Relaxed structures from a DFT study of Pd on Si's site in HfSiO4 (I41/amd)

They can include metastable forms and reference structures, such as a clean host or a free molecule. Learned potentials proposed many of the starting structures, and made any amorphous part.

A periodic cell (Hf16O64PdSi15, charge -2), relaxed in r2SCAN with forces of up to 0.13 eV/Å left:
96
Lattice="6.5812 -6.5812 5.9708 6.5812 6.5812 5.9708 -6.5812 -6.5812 5.9708" pbc="T T T"
O 1.204 -1.613 2.637
O -1.24 -1.617 2.688
Si 0.003 -1.638 3.728
Hf 3.163 1.65 3.754
O 3.282 -2.851 4.138
O 3.278 -0.43 4.157
O 0.006 -2.888 4.782
O 0.098 -0.501 4.881
Hf 0.004 -4.947 5.222
Si 3.298 -1.648 5.222
O -4.444 -5.036 5.562
O 4.495 -4.886 5.616
O -2.056 -4.948 5.658
O 2.077 -4.929 5.66
O 2.08 1.619 5.744
O 4.512 1.649 5.656
O 2.106 -1.69 6.325
O 4.521 -1.651 6.286
Hf 6.612 -1.621 6.615
Si 3.312 -4.954 6.728
Si -3.305 -4.946 6.713
Hf 0.015 -1.66 6.705
Hf 6.57 5.057 6.688
O 6.949 -3.571 6.772
Si 3.322 1.635 6.753
O 6.51 -6.164 6.921
O -0.004 -6.154 7.109
O -0.001 -3.732 7.114
O 6.575 0.448 7.136
O 6.569 2.886 7.142
O 3.274 -6.184 7.777
O -3.331 -6.148 7.802
O -3.325 -3.703 7.754
O 3.365 -3.75 7.827
O 3.348 0.404 7.814
O 3.322 2.854 7.827
Hf -3.318 -8.205 8.206
Hf 3.289 -8.228 8.205
Si -0.029 -4.944 8.205
Pd 6.077 -4.449 8.204
Hf 3.304 -1.665 8.206
Si 6.582 1.669 8.207
O -1.242 -8.151 8.575
O 1.206 -8.186 8.567
O -1.215 -1.684 8.586
O 1.235 -1.705 8.599
O 5.39 -1.734 8.583
O 7.823 -1.633 8.634
O -1.246 -4.93 9.27
O 1.192 -4.938 9.276
O 5.371 1.641 9.299
O 7.792 1.641 9.302
O 7.805 -4.873 9.492
Si -0.016 -8.174 9.633
O 5.208 -5.325 9.641
Si 0.003 -1.683 9.66
Si 6.593 -1.674 9.682
Hf 3.298 1.625 9.708
Hf 9.878 1.652 9.723
Hf 3.26 -4.973 9.796
O 3.278 -9.467 10.136
O 3.196 -7.048 10.105
O 3.29 -2.88 10.125
O 9.889 -2.853 10.103
O 3.33 -0.466 10.088
O 9.892 -0.422 10.136
O -0.039 -9.416 10.63
O 0.004 -6.979 10.742
O 0.018 -0.441 10.671
O -0.009 -2.873 10.756
O 6.526 -2.858 10.793
O 6.564 -0.44 10.751
Hf 0.036 -11.526 11.203
Si 3.293 -8.236 11.191
Hf 6.584 -4.981 11.177
Hf -0.04 -4.903 11.189
Si 3.287 -1.659 11.19
Si 9.874 -1.654 11.191
O 2.035 -4.946 11.641
O 4.472 -4.896 11.749
O 4.525 -8.22 12.245
O 8.642 -1.67 12.245
O 2.106 -8.144 12.279
O 11.073 -1.67 12.28
O 2.068 -1.639 12.255
O 4.49 -1.646 12.274
Si 3.232 -4.925 12.748
Hf 6.568 -1.659 12.66
O 6.583 -6.179 13.126
O 6.579 -3.704 13.123
O 3.246 -6.149 13.813
O 3.207 -3.701 13.809
Hf 3.287 -8.232 14.178
Si 6.577 -4.938 14.176
O 5.344 -4.938 15.23
O 7.818 -4.948 15.226

A periodic cell (Hf16O64PdSi15), relaxed in r2SCAN with forces of up to 0.33 eV/Å left:
96
Lattice="6.5812 -6.5812 5.9708 6.5812 6.5812 5.9708 -6.5812 -6.5812 5.9708" pbc="T T T"
O -1.205 -1.587 2.642
O 1.205 -1.584 2.643
Si 0 -1.62 3.738
Hf 3.318 1.639 3.773
O 3.282 -2.852 4.14
O 3.306 -0.424 4.156
O 0 -2.868 4.787
O 0 -0.46 4.875
Hf -0.001 -4.938 5.224
Si 3.294 -1.645 5.225
O -4.489 -4.936 5.589
O 4.484 -4.936 5.582
O -2.073 -4.937 5.665
O 2.072 -4.938 5.663
O 2.1 1.648 5.746
O 4.533 1.646 5.651
O 2.087 -1.658 6.312
O 4.516 -1.635 6.294
Si -3.319 -4.938 6.716
Si 3.318 -4.938 6.714
Hf 0 -1.664 6.705
Hf 6.582 -1.601 6.668
Hf 6.582 4.929 6.686
O 6.57 -6.148 6.821
O 6.567 -3.682 6.782
Si 3.341 1.645 6.761
O 0.001 -6.148 7.112
O 0.001 -3.727 7.114
O 6.581 0.441 7.144
O 6.582 2.87 7.147
O -3.345 -6.144 7.81
O 3.346 -6.143 7.809
O -3.357 -3.734 7.813
O 3.357 -3.735 7.811
O 3.352 0.42 7.825
O 3.352 2.868 7.826
Hf -3.299 -8.22 8.209
Hf 3.299 -8.219 8.212
Si 0.002 -4.938 8.195
Pd 6.597 -4.871 8.212
Hf 3.299 -1.655 8.211
Si 6.582 1.654 8.225
O -1.224 -8.164 8.591
O 1.225 -8.163 8.591
O -1.224 -1.702 8.601
O 1.224 -1.702 8.6
O 5.377 -1.704 8.606
O 7.785 -1.707 8.606
O -1.212 -4.935 9.276
O 1.217 -4.935 9.274
O 5.37 1.646 9.307
O 7.792 1.646 9.307
O 5.354 -4.989 9.615
O 7.819 -4.995 9.625
Si 0 -8.173 9.654
Hf 3.27 -4.941 9.743
Si 0 -1.69 9.665
Si 6.581 -1.674 9.702
Hf 3.306 1.645 9.721
Hf 9.855 1.645 9.714
O 3.299 -9.434 10.112
O 3.279 -7.005 10.126
O 3.284 -2.873 10.123
O 9.879 -2.873 10.124
O 3.299 -0.442 10.111
O 9.864 -0.443 10.11
O 0 -9.416 10.665
O 0 -0.45 10.687
O 0 -6.981 10.765
O 0 -2.882 10.772
O 6.583 -2.851 10.823
O 6.582 -0.431 10.757
Hf -0.002 -11.517 11.072
Si 3.287 -8.226 11.196
Hf 0.005 -4.928 11.196
Si 3.287 -1.652 11.194
Si 9.876 -1.652 11.195
Hf 6.581 -4.948 11.32
O 2.051 -4.935 11.621
O 4.484 -4.935 11.713
O 2.064 -8.218 12.264
O 4.495 -8.24 12.282
O 2.067 -1.654 12.267
O 11.096 -1.656 12.267
O 4.497 -1.641 12.277
O 8.667 -1.641 12.278
Si 3.243 -4.937 12.73
Hf 6.581 -1.633 12.67
O 6.582 -6.174 13.142
O 6.582 -3.7 13.138
O 3.232 -6.162 13.794
O 3.233 -3.713 13.794
Hf 3.281 -8.236 14.178
Si 6.582 -4.935 14.181
O 5.345 -4.939 15.222
O 7.818 -4.938 15.222

A periodic cell (Hf16O64PdSi15, atomic moments summing to 1.8 μB), relaxed in r2SCAN with forces of up to 0.21 eV/Å left:
96
Lattice="6.5812 -6.5812 5.9708 6.5812 6.5812 5.9708 -6.5812 -6.5812 5.9708" pbc="T T T"
O -1.19 -1.577 2.621
O 1.226 -1.626 2.669
Si -0.001 -1.626 3.735
Hf 3.332 1.622 3.77
O 3.338 -0.442 4.142
O 3.303 -2.874 4.162
O -0.01 -2.866 4.792
O -0.078 -0.449 4.856
Hf -0.001 -4.936 5.224
Si 3.289 -1.647 5.225
O 4.488 -5.016 5.594
O -4.493 -4.856 5.603
O -2.072 -4.926 5.658
O 2.071 -4.947 5.656
O 4.528 1.641 5.652
O 2.095 1.663 5.722
O 2.062 -1.635 6.289
O 4.494 -1.6 6.309
Si -3.31 -4.937 6.717
Si 3.311 -4.938 6.715
Hf -0.015 -1.656 6.704
Hf 6.56 -1.603 6.677
Hf 6.602 4.908 6.685
O 6.281 -3.657 6.846
Si 3.328 1.651 6.755
O 6.841 -6.202 6.854
O 0.005 -6.15 7.116
O -0.003 -3.724 7.117
O 6.576 0.438 7.141
O 6.587 2.859 7.142
O -3.304 -6.165 7.781
O 3.358 -6.127 7.828
O -3.365 -3.748 7.832
O 3.31 -3.711 7.782
O 3.322 0.435 7.827
O 3.347 2.877 7.817
Hf -3.288 -8.231 8.21
Hf 3.308 -8.211 8.212
Si 0.003 -4.937 8.195
Pd 6.619 -4.899 8.21
Hf 3.286 -1.643 8.211
Si 6.581 1.648 8.225
O -1.21 -8.195 8.592
O 1.233 -8.171 8.603
O -1.234 -1.701 8.606
O 1.21 -1.677 8.594
O 5.354 -1.659 8.638
O 7.769 -1.72 8.589
O -1.207 -4.941 9.28
O 1.214 -4.931 9.278
O 5.367 1.648 9.303
O 7.794 1.641 9.304
O 7.861 -5.238 9.574
O 5.315 -4.678 9.566
Si 0.007 -8.19 9.665
Hf 3.263 -4.918 9.739
Si -0.006 -1.681 9.667
Si 6.581 -1.665 9.704
Hf 9.861 1.63 9.714
Hf 3.3 1.66 9.719
O 3.312 -9.418 10.098
O 3.297 -6.992 10.133
O 3.25 -2.85 10.11
O 9.865 -2.883 10.131
O 9.848 -0.457 10.097
O 3.278 -0.417 10.133
O 0.016 -9.424 10.697
O -0.016 -0.448 10.701
O -0.006 -6.99 10.767
O 0.004 -2.88 10.769
O 6.662 -2.849 10.817
O 6.592 -0.428 10.764
Hf -0.002 -11.519 11.099
Si 3.283 -8.221 11.195
Hf 0.006 -4.933 11.197
Si 9.879 -1.654 11.196
Si 3.291 -1.646 11.195
Hf 6.579 -4.941 11.292
O 2.057 -4.931 11.622
O 4.49 -4.951 11.692
O 4.48 -8.252 12.294
O 2.053 -8.235 12.258
O 2.087 -1.688 12.28
O 4.519 -1.66 12.258
O 8.682 -1.625 12.293
O 11.107 -1.64 12.259
Si 3.255 -4.943 12.724
Hf 6.596 -1.637 12.674
O 6.577 -6.166 13.128
O 6.587 -3.707 13.127
O 3.236 -6.171 13.785
O 3.26 -3.726 13.797
Hf 3.274 -8.243 14.178
Si 6.581 -4.936 14.181
O 5.351 -4.942 15.234
O 7.811 -4.932 15.235

A periodic cell (Hf16O64PdSi15, charge +2), relaxed in r2SCAN with forces of up to 0.22 eV/Å left:
96
Lattice="6.5812 -6.5812 5.9708 6.5812 6.5812 5.9708 -6.5812 -6.5812 5.9708" pbc="T T T"
O -1.212 -1.597 2.64
O 1.197 -1.596 2.637
Si -0.007 -1.627 3.737
Hf 3.389 1.644 3.732
O 3.28 -2.852 4.136
O 3.292 -0.415 4.149
O -0.005 -2.859 4.796
O -0.005 -0.423 4.834
Hf -0.007 -4.935 5.22
Si 3.288 -1.641 5.221
O -4.521 -4.939 5.607
O -2.083 -4.936 5.646
O 2.071 -4.935 5.646
O 4.51 -4.933 5.612
O 4.517 1.647 5.636
O 2.073 1.647 5.68
O 2.077 -1.649 6.307
O 4.514 -1.638 6.293
Si -3.317 -4.936 6.703
Si 3.303 -4.936 6.705
Hf -0.006 -1.661 6.702
Hf 6.574 -1.534 6.705
Si 3.314 1.645 6.731
Hf 6.575 4.829 6.708
O 6.569 -6.198 6.878
O 6.603 -3.668 6.876
O -0.008 -6.152 7.111
O -0.008 -3.719 7.112
O 6.573 0.451 7.138
O 6.573 2.843 7.139
O -3.347 -6.139 7.803
O 3.33 -6.142 7.802
O -3.347 -3.731 7.801
O 3.335 -3.734 7.806
O 3.314 0.425 7.8
O 3.313 2.864 7.801
Hf -3.3 -8.224 8.206
Hf 3.286 -8.225 8.208
Si -0.008 -4.936 8.177
Pd 6.568 -4.93 8.205
Hf 3.286 -1.647 8.206
Si 6.574 1.646 8.236
O -1.227 -8.196 8.612
O 1.212 -8.197 8.61
O -1.226 -1.673 8.612
O 1.212 -1.675 8.612
O 5.371 -1.695 8.606
O 7.78 -1.691 8.61
O -1.205 -4.936 9.273
O 1.189 -4.936 9.274
O 5.358 1.645 9.301
O 7.792 1.646 9.3
O 5.308 -4.962 9.535
O 7.835 -4.932 9.533
Si -0.007 -8.194 9.68
Hf 3.175 -4.936 9.709
Si -0.006 -1.676 9.682
Si 6.575 -1.664 9.706
Hf 3.299 1.644 9.71
Hf 9.851 1.648 9.708
O 3.284 -9.435 10.107
O 3.272 -6.998 10.118
O 3.275 -2.874 10.118
O 9.875 -2.873 10.116
O 3.287 -0.438 10.105
O 9.863 -0.436 10.108
O -0.008 -9.435 10.73
O -0.007 -0.435 10.733
O -0.007 -6.989 10.774
O -0.008 -2.881 10.775
O 6.571 -2.871 10.799
O 6.576 -0.433 10.767
Hf -0.005 -11.516 11.046
Si 3.279 -8.223 11.191
Hf -0.009 -4.935 11.192
Si 3.279 -1.65 11.191
Si 9.869 -1.65 11.191
Hf 6.573 -4.937 11.335
O 2.045 -4.935 11.611
O 4.49 -4.936 11.648
O 2.055 -8.214 12.264
O 4.493 -8.23 12.275
O 2.055 -1.656 12.264
O 11.094 -1.655 12.265
O 4.491 -1.641 12.276
O 8.657 -1.645 12.276
Si 3.252 -4.935 12.702
Hf 6.572 -1.63 12.673
O 6.572 -6.163 13.122
O 6.571 -3.708 13.121
O 3.257 -6.155 13.771
O 3.256 -3.715 13.771
Hf 3.282 -8.228 14.175
Si 6.573 -4.935 14.175
O 5.348 -4.935 15.232
O 7.8 -4.936 15.228

A periodic cell (Hf16O64PdSi15, charge -4), relaxed in r2SCAN with forces of up to 0.16 eV/Å left:
96
Lattice="6.5812 -6.5812 5.9708 6.5812 6.5812 5.9708 -6.5812 -6.5812 5.9708" pbc="T T T"
O 1.229 -1.656 2.633
O -1.216 -1.666 2.674
Si 0.029 -1.652 3.725
Hf 3.188 1.657 3.774
O 3.304 -0.432 4.142
O 3.28 -2.849 4.163
O -0.009 -2.91 4.777
O 0.285 -0.562 4.898
Hf 0.028 -4.956 5.223
Si 3.294 -1.63 5.228
O 2.097 -4.954 5.625
O -4.447 -4.896 5.596
O 4.486 -4.923 5.6
O -2.046 -4.946 5.653
O 2.092 1.626 5.741
O 4.535 1.653 5.667
O 2.111 -1.644 6.333
O 4.513 -1.626 6.288
Hf 6.59 -1.672 6.643
Si -3.28 -4.921 6.721
Si 3.328 -4.919 6.746
Hf 0.03 -1.646 6.695
Si 3.329 1.648 6.749
Hf 6.585 5.048 6.673
O 6.706 -6.217 6.91
O 6.574 -3.585 6.899
O 0.016 -6.156 7.115
O 0.021 -3.733 7.115
O 6.593 0.438 7.125
O 6.586 2.87 7.132
O 3.215 -6.182 7.762
O -3.302 -6.15 7.774
O -3.271 -3.69 7.77
O 3.087 -3.67 7.75
O 3.337 0.429 7.823
O 3.329 2.875 7.816
Hf -3.306 -8.196 8.206
Hf 3.29 -8.205 8.214
Si 0.013 -4.944 8.214
Hf 3.298 -1.656 8.209
Si 6.585 1.654 8.194
Pd 5.733 -4.642 8.412
O -1.236 -8.184 8.596
O 1.203 -8.205 8.55
O -1.235 -1.704 8.567
O 1.209 -1.648 8.594
O 5.354 -1.573 8.621
O 7.812 -1.648 8.627
O -1.217 -4.934 9.265
O 1.213 -4.95 9.3
O 5.373 1.635 9.286
O 7.799 1.629 9.287
O 7.883 -4.926 9.459
Si 0.004 -8.192 9.643
Si -0.024 -1.671 9.649
Hf 3.398 -4.941 9.709
Si 6.578 -1.67 9.679
Hf 3.291 1.648 9.702
Hf 9.89 1.66 9.714
O 5.159 -5.86 9.815
O 3.308 -9.455 10.119
O 3.037 -7.058 10.098
O 3.28 -2.827 10.081
O 9.898 -2.84 10.112
O 3.283 -0.413 10.13
O 9.88 -0.424 10.097
O -0.056 -0.429 10.649
O 0.046 -9.425 10.654
O -0.002 -6.992 10.741
O -0.006 -2.868 10.74
O 6.584 -2.833 10.809
O 6.591 -0.434 10.758
Hf 6.578 -5 11.036
Si 3.265 -8.223 11.176
Hf 0.01 -4.92 11.179
Si 3.295 -1.645 11.183
Si 9.88 -1.632 11.184
Hf 0.03 -11.522 11.296
O 2.049 -4.912 11.651
O 4.494 -4.672 11.718
O 4.525 -8.167 12.198
O 8.66 -1.652 12.247
O 2.099 -8.24 12.297
O 2.086 -1.673 12.253
O 4.505 -1.631 12.263
O 11.08 -1.62 12.271
Si 3.266 -4.866 12.714
Hf 6.586 -1.678 12.659
O 6.536 -6.175 13.116
O 6.614 -3.688 13.14
O 3.295 -6.13 13.75
O 3.213 -3.686 13.832
Hf 3.281 -8.218 14.162
Si 6.58 -4.936 14.169
O 7.822 -4.965 15.227
O 5.343 -4.91 15.224

A periodic cell (Hf16O64PdSi15, charge -3, atomic moments summing to 0.9 μB), relaxed in r2SCAN with forces of up to 0.20 eV/Å left:
96
Lattice="6.5812 -6.5812 5.9708 6.5812 6.5812 5.9708 -6.5812 -6.5812 5.9708" pbc="T T T"
O 1.216 -1.639 2.638
O -1.233 -1.638 2.692
Si 0.017 -1.652 3.729
Hf 3.16 1.651 3.762
O 3.287 -0.434 4.148
O 3.283 -2.854 4.152
O -0.005 -2.909 4.778
O 0.201 -0.546 4.903
Hf 0.006 -4.959 5.22
Si 3.296 -1.642 5.224
O -4.451 -4.952 5.582
O 2.075 -4.944 5.644
O 4.484 -4.909 5.612
O -2.056 -4.948 5.656
O 2.088 1.619 5.745
O 4.525 1.651 5.66
O 2.111 -1.68 6.332
O 4.517 -1.632 6.284
Hf 6.602 -1.638 6.619
Si -3.297 -4.933 6.719
Si 3.303 -4.942 6.725
Hf 0.024 -1.664 6.704
Si 3.33 1.644 6.75
Hf 6.579 5.064 6.679
O 6.756 -3.561 6.831
O 6.614 -6.191 6.928
O 0 -6.159 7.111
O 0.011 -3.738 7.116
O 6.593 0.451 7.122
O 6.578 2.881 7.138
O 3.268 -6.174 7.774
O -3.321 -6.149 7.787
O -3.301 -3.699 7.767
O 3.259 -3.716 7.791
O 3.34 0.419 7.818
O 3.326 2.867 7.82
Hf -3.313 -8.2 8.206
Hf 3.293 -8.216 8.206
Si -0.008 -4.951 8.212
Hf 3.304 -1.652 8.207
Si 6.584 1.663 8.198
Pd 5.867 -4.457 8.33
O -1.239 -8.169 8.581
O 1.207 -8.187 8.55
O -1.226 -1.694 8.576
O 1.223 -1.68 8.596
O 5.364 -1.615 8.606
O 7.818 -1.635 8.631
O 1.208 -4.954 9.284
O -1.232 -4.936 9.269
O 5.37 1.632 9.29
O 7.794 1.631 9.295
O 7.828 -4.929 9.48
Si -0.003 -8.181 9.632
O 5.188 -5.646 9.734
Si -0.009 -1.678 9.654
Si 6.584 -1.673 9.677
Hf 3.29 1.637 9.705
Hf 9.884 1.654 9.716
Hf 3.344 -4.963 9.765
O 3.295 -9.46 10.123
O 3.106 -7.053 10.104
O 3.304 -2.852 10.096
O 9.886 -2.849 10.108
O 3.296 -0.436 10.112
O 9.887 -0.424 10.112
O 0.014 -9.422 10.626
O 0.003 -6.984 10.736
O -0.006 -2.874 10.743
O -0.016 -0.436 10.658
O 6.548 -2.855 10.793
O 6.581 -0.443 10.758
Hf 6.588 -5.006 11.122
Si 3.279 -8.232 11.183
Hf -0.014 -4.909 11.18
Si 3.293 -1.652 11.185
Si 9.878 -1.643 11.186
Hf 0.03 -11.523 11.263
O 2.054 -4.927 11.631
O 4.489 -4.748 11.745
O 4.526 -8.193 12.22
O 8.652 -1.656 12.243
O 2.105 -8.2 12.29
O 2.078 -1.66 12.251
O 4.497 -1.639 12.269
O 11.078 -1.644 12.274
Si 3.248 -4.887 12.732
Hf 6.577 -1.671 12.654
O 6.559 -6.176 13.119
O 6.606 -3.698 13.132
O 3.274 -6.137 13.775
O 3.197 -3.692 13.829
Hf 3.281 -8.226 14.17
Si 6.58 -4.937 14.176
O 7.822 -4.962 15.226
O 5.341 -4.923 15.226

A periodic cell (Hf16O64PdSi15, charge -1, atomic moments summing to 0.9 μB), relaxed in r2SCAN with forces of up to 0.49 eV/Å left:
96
Lattice="6.5812 -6.5812 5.9708 6.5812 6.5812 5.9708 -6.5812 -6.5812 5.9708" pbc="T T T"
O 1.197 -1.602 2.636
O -1.233 -1.604 2.676
Si 0 -1.63 3.734
Hf 3.199 1.652 3.734
O 3.286 -2.845 4.137
O 3.272 -0.422 4.157
O 0 -2.881 4.783
O 0.088 -0.491 4.886
Hf -0.006 -4.937 5.219
Si 3.297 -1.643 5.223
O -4.452 -5.033 5.554
O 4.501 -4.891 5.623
O 4.501 1.655 5.64
O -2.062 -4.942 5.658
O 2.073 -4.92 5.657
O 2.074 1.632 5.704
O 2.103 -1.696 6.327
O 4.523 -1.639 6.286
Hf 6.614 -1.607 6.627
Si 3.305 -4.951 6.721
Si -3.313 -4.944 6.706
Hf 0.012 -1.659 6.709
Si 3.307 1.638 6.737
Hf 6.568 5.02 6.704
O 6.945 -3.59 6.761
O 6.502 -6.127 6.925
O -0.008 -6.149 7.108
O -0.009 -3.725 7.115
O 6.565 0.455 7.136
O 6.565 2.894 7.145
O 3.273 -6.174 7.784
O -3.341 -6.141 7.805
O 3.397 -3.759 7.833
O -3.339 -3.71 7.764
O 3.33 0.409 7.802
O 3.308 2.855 7.814
Hf -3.318 -8.208 8.205
Hf 3.283 -8.23 8.209
Si -0.034 -4.938 8.199
Pd 6.227 -4.588 8.203
Hf 3.302 -1.665 8.206
Si 6.577 1.672 8.212
O 1.204 -8.184 8.57
O -1.245 -8.146 8.577
O 5.396 -1.761 8.578
O -1.217 -1.67 8.598
O 1.23 -1.692 8.609
O 7.813 -1.635 8.627
O -1.255 -4.927 9.267
O 1.183 -4.928 9.275
O 5.363 1.648 9.296
O 7.788 1.647 9.303
O 7.764 -4.866 9.486
Si -0.018 -8.167 9.636
O 5.23 -5.304 9.649
Si 0.001 -1.668 9.674
Si 6.589 -1.667 9.688
Hf 3.298 1.627 9.703
Hf 9.868 1.657 9.718
Hf 3.245 -4.975 9.786
O 3.282 -9.462 10.128
O 3.209 -7.04 10.108
O 3.278 -2.885 10.124
O 9.883 -2.854 10.101
O 3.336 -0.465 10.083
O 9.884 -0.421 10.133
O -0.041 -9.408 10.642
O -0.001 -6.972 10.744
O 0.007 -0.435 10.707
O -0.017 -2.863 10.77
O 6.53 -2.863 10.787
O 6.558 -0.435 10.753
Hf 0.039 -11.505 11.152
Si 3.293 -8.235 11.191
Hf 6.561 -4.981 11.233
Hf -0.037 -4.904 11.192
Si 3.281 -1.659 11.187
Si 9.871 -1.651 11.191
O 2.029 -4.943 11.638
O 4.465 -4.902 11.74
O 8.641 -1.664 12.249
O 2.098 -8.151 12.273
O 4.52 -8.225 12.254
O 11.073 -1.664 12.28
O 2.06 -1.633 12.254
O 4.484 -1.647 12.274
Si 3.223 -4.925 12.745
Hf 6.563 -1.649 12.662
O 6.579 -6.17 13.129
O 6.57 -3.703 13.119
O 3.242 -6.147 13.812
O 3.203 -3.699 13.804
Hf 3.287 -8.225 14.171
Si 6.569 -4.931 14.176
O 5.342 -4.931 15.235
O 7.808 -4.94 15.224

A periodic cell (Hf16O64PdSi15, charge +1, atomic moments summing to 0.9 μB), relaxed in r2SCAN with forces of up to 0.23 eV/Å left:
96
Lattice="6.5812 -6.5812 5.9708 6.5812 6.5812 5.9708 -6.5812 -6.5812 5.9708" pbc="T T T"
O -1.204 -1.595 2.641
O 1.204 -1.592 2.642
Si 0 -1.625 3.74
Hf 3.37 1.642 3.754
O 3.285 -2.853 4.141
O 3.304 -0.42 4.154
O 0 -2.863 4.795
O 0 -0.438 4.852
Hf -0.001 -4.936 5.224
Si 3.295 -1.643 5.225
O -4.505 -4.936 5.607
O 4.502 -4.937 5.602
O 4.53 1.646 5.647
O -2.076 -4.936 5.655
O 2.076 -4.936 5.653
O 2.091 1.647 5.702
O 2.085 -1.654 6.31
O 4.519 -1.635 6.297
Si -3.312 -4.938 6.712
Si 3.312 -4.938 6.711
Hf 0 -1.659 6.709
Hf 6.582 -1.559 6.691
Si 3.326 1.644 6.745
Hf 6.583 4.866 6.699
O 6.572 -3.673 6.849
O 6.574 -6.176 6.864
O 0.001 -6.151 7.114
O 0.001 -3.723 7.115
O 6.581 0.448 7.142
O 6.582 2.854 7.145
O -3.335 -6.143 7.808
O 3.336 -6.142 7.808
O -3.346 -3.734 7.812
O 3.346 -3.735 7.81
O 3.332 0.423 7.812
O 3.332 2.865 7.813
Hf -3.293 -8.226 8.21
Hf 3.293 -8.225 8.212
Si 0.002 -4.937 8.185
Pd 6.589 -4.909 8.211
Hf 3.292 -1.648 8.211
Si 6.582 1.65 8.235
O -1.221 -8.184 8.606
O 1.221 -8.184 8.606
O -1.221 -1.684 8.611
O 1.221 -1.684 8.61
O 5.377 -1.693 8.609
O 7.785 -1.696 8.609
O -1.201 -4.935 9.277
O 1.205 -4.935 9.276
O 5.367 1.645 9.305
O 7.795 1.645 9.306
O 5.333 -4.968 9.562
O 7.835 -4.971 9.566
Si 0 -8.19 9.673
Hf 3.215 -4.938 9.726
Si 0 -1.677 9.678
Si 6.581 -1.667 9.707
Hf 3.303 1.645 9.714
Hf 9.859 1.645 9.709
O 3.296 -9.435 10.112
O 3.279 -7.001 10.124
O 3.282 -2.873 10.121
O 9.881 -2.873 10.122
O 3.297 -0.439 10.112
O 9.865 -0.44 10.111
O 0 -9.427 10.713
O 0 -0.444 10.725
O 0 -6.986 10.771
O 0 -2.882 10.775
O 6.582 -2.865 10.807
O 6.582 -0.433 10.767
Hf 0 -11.516 11.058
Si 3.286 -8.224 11.196
Hf 0.004 -4.932 11.196
Si 3.287 -1.651 11.195
Si 9.876 -1.651 11.196
Hf 6.581 -4.942 11.333
O 2.053 -4.935 11.618
O 4.493 -4.935 11.671
O 2.063 -8.217 12.267
O 4.498 -8.236 12.28
O 2.065 -1.656 12.269
O 11.098 -1.656 12.269
O 4.499 -1.643 12.277
O 8.664 -1.643 12.279
Si 3.258 -4.937 12.715
Hf 6.581 -1.634 12.678
O 6.582 -6.165 13.131
O 6.582 -3.707 13.129
O 3.251 -6.159 13.782
O 3.252 -3.716 13.782
Hf 3.288 -8.229 14.178
Si 6.582 -4.936 14.181
O 5.353 -4.938 15.232
O 7.811 -4.937 15.232

A periodic cell (Hf16O64PdSi15, charge -2), relaxed in r2SCAN:
96
Lattice="6.5812 -6.5812 5.9708 6.5812 6.5812 5.9708 -6.5812 -6.5812 5.9708" pbc="T T T"
O 0.412 0.372 0.82
O -1.178 -1.566 2.607
O 1.251 -1.631 2.699
Si -0.002 -1.619 3.73
O 1.283 1.198 3.671
Hf 3.241 1.602 3.79
O 3.385 -0.467 4.126
O 3.319 -2.893 4.184
O -0.014 -2.873 4.78
O -0.159 -0.481 4.878
Hf 0 -4.937 5.224
Si 3.288 -1.648 5.224
O 4.457 -5.092 5.573
O -4.46 -4.787 5.576
O 2.064 -4.951 5.669
O -2.066 -4.925 5.668
O 4.527 1.633 5.659
O 2.1 1.707 5.767
O 2.044 -1.617 6.264
O 4.469 -1.555 6.323
Si -3.317 -4.937 6.721
Si 3.317 -4.938 6.72
Hf -0.032 -1.655 6.699
Hf 6.538 -1.695 6.661
Hf 6.62 5.001 6.667
O 6.14 -3.654 6.779
Si 3.341 1.666 6.77
O 0.002 -6.147 7.117
O -0.002 -3.727 7.117
O 6.573 0.425 7.141
O 6.591 2.869 7.142
O -3.304 -6.187 7.755
O 3.37 -6.115 7.843
O -3.368 -3.76 7.844
O 3.304 -3.686 7.752
O 3.319 0.445 7.841
O 3.375 2.894 7.83
Hf -3.281 -8.238 8.21
Hf 3.329 -8.189 8.209
Si 0.003 -4.937 8.211
Pd 6.653 -4.867 8.21
Hf 3.28 -1.636 8.21
Si 6.581 1.647 8.209
O -1.199 -8.198 8.577
O 1.249 -8.142 8.591
O -1.25 -1.731 8.59
O 1.198 -1.676 8.579
O 7.759 -1.722 8.576
O 5.331 -1.659 8.665
O -1.22 -4.945 9.279
O 1.224 -4.928 9.279
O 5.37 1.646 9.303
O 7.791 1.642 9.304
O 5.309 -4.527 9.629
Si 0.021 -8.176 9.65
Si -0.023 -1.697 9.651
Si 6.581 -1.672 9.699
Hf 9.863 1.612 9.722
Hf 3.298 1.674 9.72
Hf 3.357 -4.897 9.753
O 3.332 -9.401 10.087
O 3.309 -6.987 10.139
O 9.853 -2.888 10.139
O 3.207 -2.827 10.097
O 9.829 -0.475 10.087
O 3.262 -0.402 10.154
O 0.06 -9.418 10.653
O -0.065 -0.454 10.652
O -0.012 -6.991 10.761
O 0.01 -2.881 10.761
O 6.73 -2.816 10.843
O 6.594 -0.421 10.752
Hf -0.004 -11.52 11.171
Si 3.278 -8.216 11.195
Hf 0.003 -4.933 11.196
Hf 6.579 -4.941 11.221
Si 9.883 -1.659 11.195
Si 3.292 -1.645 11.196
O 2.056 -4.926 11.63
O 4.483 -5.001 11.74
O 4.535 -1.675 12.237
O 4.461 -8.272 12.305
O 2.048 -8.246 12.252
O 2.109 -1.732 12.293
O 8.698 -1.605 12.303
O 11.112 -1.628 12.252
Si 3.24 -4.959 12.74
Hf 6.612 -1.64 12.669
O 6.578 -6.174 13.133
O 6.586 -3.701 13.131
O 3.205 -6.187 13.8
O 3.26 -3.739 13.812
Hf 3.252 -8.266 14.182
Si 6.581 -4.937 14.181
O 5.344 -4.941 15.229
O 7.817 -4.932 15.231
